Calculations on Y3Ru2Al (P4/mmm) with HSE06 yield a second-order elastic constant C33 of 128.0 GPa, a second-order elastic constant C44 of 51.66 GPa, a Voigt-Reuss-Hill Poisson ratio ν_VRH of 0.270, a longitudinal acoustic velocity (polycrystalline average) of 4.949 km/s, a vt (polycrystal) of 2.779 km/s and a Debye temperature from elastic wave velocities of 334.5 K.

Calculations on H8TiN2F6 (P-3m1) (at 3 GPa) with LDA yield a computed band-gap energy of 5.10 eV.

Calculations on L12 TiIr3 (Pm-3m) (at 2 GPa) with LDA yield a bulk modulus of 353 GPa.

With rev-vdW-DF2, we obtain for H4NiO2I2 (Pmna) (at 2.5 GPa) a computed band-gap energy of 0.00 eV.

With HSE06, we obtain for Hf2Ag2ZnF14 (C2/m) an E_f of -2.85 eV per atom.

Calculations on Ti4Ru5Al (P4/mmm) with r2SCAN yield a mean atomic volume of 14.2 Å³/atom.

Calculations on CaTiCl6 (R-3) with LDA yield an E_f of -2.22 eV per atom.

Calculations on Mg3Cu2Cd2P4 (P-3m1) (on the lattice of Mg3Cu2Zn2P4) with HSE06 yield a computed band-gap energy of 0.00 eV.

Calculations on Ca2PtO4 (Cmmm) with HSE06 (remark: doubtful) yield a directionally averaged hole effective mass (harmonic mean) of 1.685 m0.

Calculations on Cu2SiSe3 (Cc) with r2SCAN yield a mean atomic volume of 20.7 Å³/atom.

With r2SCAN, we obtain for Ni5Au3In4 (P3m1) a mean atomic volume of 15.7 Å³/atom.

With evGW@r2SCAN, we obtain for Ba4AsTe2I (I4/mmm) a computed direct gap Eg,dir of 1.992 eV.

With r2SCAN+D3(BJ), we obtain for Sb4Te3 (R-3m) (-2.25% biaxial strain in the (0001) plane, other dimensions held) a mean nearest-neighbour distance of 2.972 Å, a shortest Te–neighbor distance in the first coordination shell of 2.971 Å and a maximum first-shell bond length around tellurium of 3.136 Å.

Calculations on V (Pm-3n) with PBEsol yield a Voigt-Reuss-Hill Poisson ratio ν_VRH of 0.417, a longitudinal acoustic velocity (polycrystalline average) of 6.158 km/s, a vt (polycrystal) of 2.326 km/s and a Debye temperature from elastic wave velocities of 332.3 K. Measurements on V (Im-3m) find a longitudinal speed of sound of 6023 m/s (293 K), a transverse speed of sound of 2.785 km/s (polycrystal, ultrasonic) and a Debye temperature of 380 K (compiled low-temperature limit). Measurements on V (bcc, Im-3m) find a Poisson's ratio of 0.365.

Calculations on GaAl4N5 (Imm2) with N12 yield a mean atomic volume of 10.3 Å³/atom.

With SevenNet-0 (machine-learned potential), we obtain for V6SnSi (Pm-3) an E_f of -0.25 eV per atom.

With SG4, we obtain for BaPd2Sb2 (I4/mmm) a density of states within about 0.2 eV of the Fermi energy of 0.406 states/eV per atom.

With QSGW, we obtain for TiSiO4 (Cmmm) (on the lattice of GeSiO4) a computed band-gap energy of 3.96 eV.

With r2SCAN, we obtain for Sr3CaSe4 (Pm-3m) (+3.38% shear strain between [110] and [001]) an E_strain of 2.539 meV/atom and a shearing stress (τ) of 0.811 GPa.

With r2SCAN, we obtain for ZnPt4Ni2Pd2 (Imm2) a computed band-gap energy of 0.00 eV.

Calculations on cuprite Cu2O (+2.25% shear strain between [110] and [001]) with rigid-ion Morse (force field) yield an E_strain of 0.405 meV/atom and a shearing stress (τ) of 0.446 GPa.

With HSE06, we obtain for CuBiTe3 (Cmc21) (remark: doubtful) a directionally averaged hole effective mass (harmonic mean) of 0.380 m0.

With HSE12, we obtain for Cs2FeBrF6 (I4/mmm) (-2.4% uniaxial strain along [110]) a net spin moment of 0.50 Bohr magnetons per atom.

Calculations on Zn6Se4TeS (C222) with SevenNet-l3i5 (machine-learned potential) yield a mean atomic volume of 24.0 Å³/atom.

Calculations on AgInCdSiSe4 (I-4) with HSE06 yield a mean atomic volume of 29.0 Å³/atom.

Calculations on CeFe2Mg3 (P6/mmm) with r2SCAN+SOC (remark: doubtful) yield a density of states within about 0.4 eV of the Fermi energy of 1.317 states/eV per atom, a largest local spin magnetic moment μ_spin of 2.896 μB and a highest atom-resolved orbital moment mL in absolute value of 0.163 μB.

Calculations on SbAlAs2 (P3m1) with MACE-MPA-0 (machine-learned potential) yield an E_f of -0.06 eV per atom.

With rev-vdW-DF2, we obtain for SnC6Si (Amm2) (-2% uniaxial strain along [010]) (remark: doubtful: the cells may differ in a second way, such as a distortion that only some of them made, so their differences needn't come from the stated change) an E_strain of 0.285 meV/atom and a tension-positive uniaxial stress of -0.355 GPa.

Calculations on Hf3TiP4 (P3m1) with TM yield a computed band-gap energy of 0.00 eV.

With PBEsol+D3(BJ), we obtain for SnPbGe2 (Pmc2_1) a density of states within about 0.2 eV of the Fermi energy of 0.100 states/eV per atom.

With TASK, we obtain for SbF3 (P63/mmc) (remark: doubtful) a directionally averaged hole effective mass (harmonic mean) of 1.774 m0.

With PET-OMAD-S (machine-learned potential), we obtain for CaCN2 (I-42d) a mean atomic volume of 18.9 Å³/atom. Experimentally, CaCN2 (R-3m) has a volume of 14.54 Å³/atom (diffraction).